Calculations on In4Se3S in P3m1 with HSE06@PBE yield a calculated smallest direct gap of 1.161 eV. With mBJ, we obtain for La2CH2 in I-4m2 a calculated smallest direct gap of 1.523 eV. With HSE06@PBE, we obtain for SnZnO2 in P4mm, #99 (pressurized to 1 GPa) a calculated smallest direct gap of 1.605 eV. With PBE0@PBE, we obtain for W4S3Se5 in Cm, #8 (ordered Cm structure with 50% unlike-atom pairs) a calculated smallest direct gap of 2.488 eV. With r²SCAN0, we obtain for BaCaF4 in R-3m a calculated smallest direct gap of 9.880 eV. Calculations on W2MoSi6 in C222 (at 16 GPa) with HSE06 yield a calculated smallest direct gap of 1.134 eV. Calculations on artroeite (H2PbAlO2F3) (biaxially strained by -1.2% in the (001) plane) with HSE06@PBE yield a calculated smallest direct gap of 5.984 eV. Calculations on KPS3 in C2/m, #12 with HSE06 yield a calculated smallest direct gap of 2.935 eV. Calculations on a 2D slab of ZnCl2 (biaxially strained in plane by -1%) with HSE06@PBE yield a calculated smallest direct gap of 6.014 eV. With HSE06, we obtain for ScAlN2 in P-3m1, #164 a calculated smallest direct gap of 2.519 eV. Calculations on InAl2N3 in P3m1 (on the lattice of GaAl2N3) with GW (G0W0 from PBE) yield a calculated smallest direct gap of 2.666 eV. Calculations on ScIn2GaO6 in R3 (+3% biaxial strain in the (10-10) plane) with r²SCAN yield a calculated smallest direct gap of 2.865 eV. Calculations on Pb3ZrTi2O9 in Pmm2 (+2% biaxial strain in the (001) plane) with HSEsol yield a calculated smallest direct gap of 3.517 eV. Calculations on BaHg2Si2Se7 in Pc, #7 (biaxially strained by +2% in the (001) plane) with HSE06@PBE yield a calculated smallest direct gap of 1.897 eV. With GW (G0W0 from PBE), we obtain for zinc-blende AlP in F-43m a calculated smallest direct gap of 4.204 eV. In the lab, it shows a smallest direct gap of 3.62 eV. Calculations on YTaO4 in P-4m2, #115 with GGA-PBEsol yield a calculated smallest direct gap of 2.841 eV. Experimentally, YTaO4 (C2/c) has a band gap of 5.0 eV (transmittance). With r²SCAN+D3(BJ), we obtain for InAl2As2Sb in Imm2, #44 ([001] axis strained by -3%, remaining dimensions unchanged) a calculated smallest direct gap of 1.038 eV. Calculations on Mg5Zn3O8 in R3m, #160 (biaxially strained by -0.75% in the (0001) plane) with GGA-PBEsol yield a calculated smallest direct gap of 2.405 eV. Calculations on MgBeZn2S4 in R3m, #160 ([1-100] axis strained by +2.4%, remaining dimensions unchanged) with r²SCAN yield a calculated smallest direct gap of 3.233 eV. Calculations on a 2D slab of ScInSb2Se6 with MS2 yield a calculated smallest direct gap of 1.294 eV. With HSE06, we obtain for GaBP2 in P-4m2, #115 (cell parameters taken from InBP2) a calculated smallest direct gap of 1.806 eV. Calculations on Al2PAs in P-4m2, #115 (uniaxially strained by -1% along [110]) with GGA-PBE yield a calculated smallest direct gap of 1.460 eV. With mBJ, we obtain for Ca3NAs in Pnma (+0.5% biaxial strain in the (010) plane) a calculated smallest direct gap of 1.619 eV. Calculations on AlGa3P4 in P-43m, #215 (biaxially strained by -1.2% in the (001) plane) with WC yield a calculated smallest direct gap of 1.460 eV.